K6InTe4Cl (P63mc): calculated and measured properties

### Lattice constant a
| source | value | notes |
|---|---|---|
| DFT-r2SCAN | 11.38 Å | calculated |
| expt. | 11.288 Å | 298 K, diffraction |

### Lattice constant c
| source | value | notes |
|---|---|---|
| DFT-r2SCAN | 8.079 Å | calculated |
| expt. | 8.013 Å | 298 K, diffraction |

### Volume
| source | value | notes |
|---|---|---|
| r2SCAN+rVV10 | 36.5 Å³/atom | calculated |
| expt. | 36.84 Å³/atom | 298 K, diffraction |